{"compound": "LiF", "space_group": "Fm-3m", "system": "under 6 GPa", "experimental value": "LiF (Fm-3m) at ambient pressure: optical gap 12.6 eV (lowest exciton)", "method": "r2SCAN meta-GGA", "calculated minimum vertical band gap [eV]": 11.30}